DFT results

TaNb2B2 (tantalum niobium boride) (P4/mbm), start: r²SCAN by G₀W₀@r²SCAN -> excited-electron lifetime at 2 eV from one-shot GW 16.7 fs, single-shot GW inelastic MFP of excited electrons at 2 eV 9.0 nm, quasihole lifetime at 2 eV from one-shot GW 9.5 fs, hole λ_inel (2 eV, G₀W₀) 2.5 nm, single-shot GW inelastic MFP of excited electrons at 5 eV 0.9 nm
Ir2B (iridium boride) (P42/mnm) by r2SCAN meta-GGA -> calculated density 17.52 g cm⁻³, E_compound − E_competing phases 337 meV/atom, cohesive energy (E_coh) 6.68 eV atom⁻¹, total DOS at the Fermi energy 0.80 per eV per atom
MoO3 (molybdenum oxide) (P212121) by HSE06 hybrid DFT -> computed energy band gap 3.58 eV [experimental value: MoO3 (Pnma): band gap 2.9 eV (crystalline)]
rutile MgF2 (P42/mnm) by HSE06 hybrid DFT -> computed direct band gap 9.47 eV [experimental value: optical gap 11.8 eV (single crystal, approximate one-photon absorption edge)]
Ni2Be3Si (nickel beryllium silicide) (P-3m1) by DFT (PBEsol) -> computed energy band gap 0.00 eV
TaBO4 (I41/a), gap: HSE06, wavelength: 400, thickness: 500 by r2SCAN meta-GGA -> computed Kane energy EP of the lowest direct interband transition 1.93 eV
ordered Mg0.5Zn0.5Se0.5S0.5 (P3m1), temperature: 300 by Boltzmann equation in PET-MAD, on a structure that the potential relaxed and DFT didn't -> average lattice thermal conductivity at 300 K from the Boltzmann transport equation with a machine-learned potential 13.84 W/mK, lattice thermal conductivity along the most conductive direction at 300 K from the Boltzmann transport equation with a machine-learned potential 16.97 W/mK, smallest principal value of the MLIP-based BTE lattice thermal conductivity tensor at 300 K 7.58 W/mK, anisotropy factor κ_lat(max)/κ_lat(min) at T = 300 K from the BTE with MLIP force constants 2.24, directionally averaged lattice thermal conductivity κL of the isotopically pure crystal at 300 K from the phonon BTE with an ML potential 14.60 W/mK, mean frequency-normalised phonon linewidth at 300 K from MLIP-based Boltzmann transport 0.80 %
CuNi6O12 (copper nickel oxide) (I41/amd) by r2SCAN meta-GGA -> site magnetic moment (max.) 0.61 μB, magnetization 0.06 T, magnitude of the spin polarisation of the Fermi-level density of states 100 %
BaTi2O5 (Cmcm) by r2SCAN meta-GGA (remark: without LO-TO splitting) -> top zone-centre optical mode 728 cm^-1 [experimental value: BaTi2O5 (C2): highest zone-centre phonon 881.5 cm⁻¹ (confocal Raman)]
Na2AgAl4Si2 (sodium silver aluminum silicide) (I4/mmm) by r2SCAN meta-GGA -> bulk modulus B 53 GPa
Ba2K2TeO6 (C2/c) by r²SCAN0 -> static εr 11.2
Ga-Bi compound GaBi (Pbcm) by r²SCAN+rVV10, for the best-conducting or the mean polarisation -> lowest plasmon energy ħω_p (highest-conductivity or averaged polarization) 13.73 eV